Simulation summary

Hf5CN4 (space group I4/mmm), -4.5% uniaxial strain along [110] by PBE -> theoretical band gap 0.00 eV
HfNbCN (space group P3m1) by SevenNet-l3i5 (machine-learned potential) -> volume 11.7 Å³ per atom
InS (space group I4/mcm) by PBE -> theoretical band gap 0.31 eV [observed: InS (β, orthorhombic, Pnnm): band gap 2.07 eV (indirect)]
Li₂Ba₂Cd₃Sn₃ (space group Cm), -1.5% biaxial strain in the (100) plane by PBEsol (remark: doubtful: the k-mesh, or the interpolation on it, may be too coarse) -> lattice constant a 13.01 Å, lattice constant b 4.691 Å, lattice constant c 9.324 Å, density 6.150 g/cm³, mean distance to the nearest neighbour 2.900 Å, shortest distance from Sn to its first shell of neighbours 2.691 Å
BiInBr6, sheet, +1.2% biaxial strain in its plane by PET-MAD-S 1.6+D3(BJ) (machine-learned potential) -> lowest optical phonon at the zone centre (negative if imaginary) 32.00 cm⁻¹
ZnS (space group P63mc), +1% biaxial strain in the (0001) plane by PBEsol -> volume 19.5 Å³ per atom [observed: unstrained ZnS (16-layer polytype, P63mc): volume 19.78 Å³/atom (diffraction)]
Mg₃Si₂GeN₆ (space group P31m) by MACE-MPA-0 (machine-learned potential) -> shear modulus (Hill average) 44.90 GPa, Young's modulus (Hill average) 120.7 GPa, elastic constant C11 209.9 GPa, elastic constant C12 80.40 GPa, elastic constant C13 71.21 GPa, elastic constant C33 301.4 GPa
ordered In₀.₇₅Ga₀.₂₅Se (space group P3m1) by GW (G₀W₀@PBEsol) -> theoretical band gap 0.87 eV
AgCu₅Al₂ (space group R3̄m) by EAM (force field) -> elastic constant C11 170.7 GPa, elastic constant C12 94.06 GPa, elastic constant C13 71.18 GPa, elastic constant C33 181.3 GPa, elastic constant C44 15.32 GPa
BaYAgCuO₅ (space group P4mm), +1% biaxial strain in the (001) plane by PBE -> spin polarisation near the Fermi level -5.19 %, largest spin moment on one atom 0.172 μB, energy relative to the unstrained cell 2.054 meV/atom, mean in-plane stress, positive in tension 2.592 GPa
PbSi₂N₄ (space group I4̄2d) by GFN1-xTB (tight binding) -> lowest optical phonon at the zone centre (negative if imaginary) 86.52 cm⁻¹
CaMgCr₄O₈ (space group Pmmn) by r²SCAN -> net magnetic moment 0.00 μB per atom
AlB₂N₃ (space group Cmc2₁), +1.6% biaxial strain in the (010) plane by MACE-MPA-0 (machine-learned potential) -> energy relative to the unstrained cell 6.523 meV/atom, mean in-plane stress, positive in tension 8.693 GPa
Al₅InAs₃P₃ (space group P1), +1.2% uniaxial strain along [100] by GFN1-xTB (tight binding) -> volume 22.3 Å³ per atom
KBiZr₂O₆ (space group Pmm2) by PBE (remark: doubtful) -> hole mass (harmonic mean over directions) 1.832 m_e
Fe₂Co₃Ni₃ (space group P4̄m2) by PET-OMat-S (machine-learned potential) -> bulk modulus 176 GPa
MnFePtNi (space group Pmm2) by r²SCAN -> net magnetic moment 0.00 μB per atom
Co4GeSi3 (space group R3), +3% biaxial strain in the (0001) plane by PET-OMAD-S (machine-learned potential) -> volume 11.3 Å³ per atom
Hf₂PtNiSi₂ (space group P2₁/m) by PBE (remark: doubtful: it includes the strain energy of another functional's geometry) -> formation energy -0.98 eV per atom
wurtzite LiF (space group P6₃mc), +1% biaxial strain in the (0001) plane by PBEsol -> volume 10.0 Å³ per atom [observed: unstrained LiF (Fm-3m): volume 8.17 Å³/atom (diffraction)]
hR3-CaSi₂, +1.2% biaxial strain in the (0001) plane by PET-OMat-S (machine-learned potential) (remark: without LO-TO splitting) -> highest zone-center phonon frequency 391 cm⁻¹ [observed: unstrained CaSi2 (layered Zintl phase, R-3m): highest zone-centre phonon 415 cm⁻¹ (powder, Raman spectroscopy)]
SrAl₂TiO₆ (space group I4̄2m) by RPBE -> volume 10.5 Å³ per atom
ordered Sn₀.₅Ge₀.₅S₂, nanosheet by HSE06@PBE -> theoretical smallest direct gap 1.920 eV
GeSi3O8 (space group Immm), -4.5% uniaxial strain along [010] by HSE06 -> theoretical band gap 6.08 eV
zinc-blende CdO, +1% biaxial strain in the (110) plane by LDA -> lowest optical phonon at the zone centre (negative if imaginary) 341.6 cm⁻¹
Ba₂ZrSnO₆ (space group Fm3̄m), at 6 GPa by PBEsol -> volume 13.8 Å³ per atom
KInS₂ (space group R3̄m), on the lattice of KLuS2 by PBEsol -> mean electron effective mass 0.21 electron masses
BP (space group P6₃/mmc) by LDA (remark: doubtful: it includes the strain energy of another functional's geometry) -> energy relative to the wurtzite structure 467.7 meV/atom
ordered In₀.₅Ga₀.₅As (space group Cm), -3% biaxial strain in the (001) plane, other dimensions held by PBEsol -> mean distance to the nearest neighbour 2.450 Å, shortest distance from In to its first shell of neighbours 2.549 Å, longest distance from In to its first shell of neighbours 2.614 Å
ordered LiTa₀.₅Nb₀.₅O₃ (space group Amm2), +3% biaxial strain in the (100) plane by r²SCAN -> theoretical smallest direct gap 3.885 eV
ordered Ga₀.₅Al₀.₅Sb (space group Pmc2₁) by AM05 -> hole mass (harmonic mean over directions) 0.113 m_e
Cs₂AgGaCl₆ (space group P3̄m1), +2.4% uniaxial strain along [0001] by SevenNet-l3i5+D3(BJ) (machine-learned potential) -> energy relative to the unstrained cell 1.748 meV/atom, uniaxial stress, positive in tension 0.797 GPa